Computed values

| Crystal | Symmetry | Case | lab value | Theory | Remark | Result |
|---|---|---|---|---|---|---|
| tetragonal Ta4NbC5 | I4/m | - | - | r2SCAN | - | average volume per atom 11.1 Å^3/atom |
| NbGaGe | Fdd2 | (010) surface | - | r2SCAN | - | surface energy 1.83 J/m2 |
| tetragonal Sr5Sn2O9(001) slab | P42/mnm | alternative termination | - | r2SCAN | - | surface energy 0.83 J/m2 |
| triclinic InAlN2 | P1 | - | Al0.5In0.5N (alloy, wurtzite, P63mc): optical gap = 2.56 eV (film, sputtered on sapphire, degenerate n-type 10^20-10^21 cm-3, Burstein-Moss shifted) | HSE06 | - | calculated smallest direct gap 2.54 eV; calculated E_gap with SO coupling 2.54 eV |
| hexagonal Ge2TeSe | P63mc | - | - | r2SCAN+rVV10 | - | net spin moment 0.00 Bohr magnetons per atom |
| GeS | Pnma | - | GeS (phase not stated): band gap = 1.65 eV (direct) | HSE06 | - | calculated band gap 1.07 eV |
| monoclinic Na5InTe3 | P21/c | - | - | r2SCANh | - | calculated band gap 2.57 eV |
| orthorhombic NaMg2InTe4 | Pmn21 | - | - | r2SCAN+rVV10 | - | net spin moment 0.00 Bohr magnetons per atom |
| trigonal chromium ditelluride (CrTe2) | P3m1 | - | CrTe2 (P-3m1): saturation moment per atom = 0.5667 μB | r2SCAN+rVV10 | - | maximum magnetic moment on an individual atom 3.15 μ_B; Js 0.05 T; unsigned degree of spin polarisation at EF 1 %; energy advantage of parallel spin alignment over the best alternative arrangement -12.7 meV per magnetic atom |
| tetragonal Na2La2Ti2SiO10 | I4/mmm | face: (0 0 1) | - | r2SCAN | - | proportion of the equilibrium crystal habit covered by {001} faces 52 % |
| Ti3O3N2 | Cmcm | Al on Ti's site | - | r2SCAN, against HSE06's band edges | - | donor energy level below the bottom of the conduction band 1.79 eV; energy separation between the deepest defect level and the nearest band edge 0.94 eV; aluminum acceptor binding energy relative to the top of the valence band 0.94 eV |
| Ni8Pt19Ag8Be | P-3m1 | - | - | r2SCAN | the magnetic order is undecided | maximum magnetic moment on an individual atom 1.14 μ_B; Js 0.00 T; unsigned degree of spin polarisation at EF 0.00 %; energy advantage of parallel spin alignment over the best alternative arrangement -2 meV per magnetic atom |